Simulation summary

r²SCAN predicts that LaCrN2 (P4/nmm) has a V/N of 13.6 Å3/atom.
r2SCAN+U gives cobalt chromium bromide (Co2CrBr6) (Pnnm, #58) a V/N of 25.7 Å3/atom.
r2SCAN+rVV10 gives rubidium thallium sulfide (RbTlS2) (I4/mcm, #140) a V/N of 27.5 Å3/atom.
vdW-DF-cx gives LaBiOS2 (P4/nmm) a V/N of 22.4 Å3/atom.
r2SCAN+U predicts that nickel oxide (Ni7O8) (Fm-3m, #225) has a V/N of 9.5 Å3/atom.
PBE gives lithium iodide (LiI) (Pnma, #62) a V/N of 35.0 Å3/atom. Experiment gives LiI (Fm-3m) a volume of 27.00 Å³/atom (diffraction).
r²SCAN predicts that thallium strontium oxide (Tl2SrO2) (P-3m1, #164) has a V/N of 21.3 Å3/atom.
PBE gives GdO(OH) (P21/m) a V/N of 11.9 Å3/atom.
r²SCAN gives lanthanum tantalum oxide (LaTa3O6) (Immm, #71) a V/N of 12.7 Å3/atom.
r2SCAN+rVV10 gives Ba3P14 (P-1) a V/N of 25.9 Å3/atom. In experiments on Ba3P14 (P21/c), the volume is 24.94 Å³/atom (diffraction).
r²SCAN gives gadolinium tungsten boride (GdWB2) (C2/m, #12) a V/N of 13.5 Å3/atom.
r²SCAN predicts that CaEu2H4Br2 (I4/mmm, #139) has a V/N of 18.4 Å3/atom.
r2SCAN+rVV10 gives potassium nickel chloride (KNiCl3) (P63/mmc, #194) a V/N of 23.0 Å3/atom. In experiments on KNiCl3 (P63cm), the volume is 23.80 Å³/atom (diffraction).
r²SCAN predicts that BaSn(BO3)2 (R-3) has a V/N of 12.9 Å3/atom.
r2SCAN+rVV10 gives Tl4Ba3O5 (P-3m1) a V/N of 22.1 Å3/atom.
r2SCAN+U predicts that MnGaF3 (Cmcm) has a V/N of 15.3 Å3/atom.
r2SCAN+U predicts that barium cobalt iron oxide (Ba3Co2FeO8) (P21/m, #11) has a V/N of 14.1 Å3/atom.
r2SCAN+U predicts that rubidium manganese fluoride (RbMnF5) (C2/c, #15) has a V/N of 15.4 Å3/atom.
r2SCANh predicts that NiAs-type BaO (P63/mmc) has a V/N of 20.4 Å3/atom.
r2SCAN+rVV10 gives NdAlTeO6 (P-31c) a V/N of 12.5 Å3/atom.
r²SCAN predicts that scandium vanadium osmium boride (ScVOs2B2) (P-62m, #189) has a V/N of 11.6 Å3/atom.
r²SCAN predicts that rubidium lanthanum hafnium oxide (RbLaHf2O6) (R32, #155) has a V/N of 13.9 Å3/atom.
PBE gives NiGeSi2 (R-3m, #166) a V/N of 16.8 Å3/atom.
r²SCAN gives gallium molybdenum sulfide (GaMo4S8) (F-43m, #216) a V/N of 18.1 Å3/atom. In the lab, it shows a volume of 17.77 Å³/atom (diffraction).
r2SCANh gives sodium lanthanum tantalum oxide (NaLa2TaO6) (R-3, #148) a V/N of 13.7 Å3/atom.
r²SCAN gives radium germanide (RaGe3) (P63/mmc, #194) a V/N of 27.7 Å3/atom.
r²SCAN predicts that yttrium scandium selenide (YScSe3) (Pnma, #62) has a V/N of 24.3 Å3/atom.
HSE06 predicts that TlBaO2I (Cmcm, #63) has a V/N of 27.0 Å3/atom.
r²SCAN gives manganese gold tin antimonide (Mn2Au2SnSb) (P-4m2, #115) a V/N of 21.7 Å3/atom.
r²SCAN predicts that LiMg24Zr4 (I-43m) has a V/N of 22.4 Å3/atom.
r2SCAN+rVV10 predicts that barium copper fluoride (Ba2CuF6) (Cmce, #64) has a V/N of 14.7 Å3/atom. Experimentally, it has a volume of 15.09 Å³/atom (diffraction).
r²SCAN gives potassium nickel arsenide (KNi2As2) (I4/mmm, #139) a V/N of 20.1 Å3/atom.